Calculated properties

Calculations on TiMoNiAl<sub>5</sub> in Pmm2, orthorhombic with r²SCAN-L (remark: doubtful: it includes the strain energy of another functional's geometry) yield an E<sub>f</sub> of -0.37 eV per atom.
With PET-OMat-S (machine-learned potential), we obtain for TiCoIrAl in P4<sub>2</sub>22, tetragonal a V/N of 13.7 Å^3/atom.
Experimentally, NiFe (alloy, Fm-3m) has an ordered moment of 2.6 μB (for Fe, neutron diffuse scattering). Calculations on NiFe in P4<sub>2</sub>/mmc, tetragonal (P42/mmc symmetry prior to optimization) with DFT (LDA) yield a N(E) within ~0.2 eV of E<sub>F</sub> of 0.867 states/eV per atom, a spin polarisation near the Fermi level of -42.08 % and a highest spin moment of any atom of 2.550 μ_B.
Calculations on In4PAsSb2 in I-42m with LAK yield a calculated energy gap of 0.43 eV.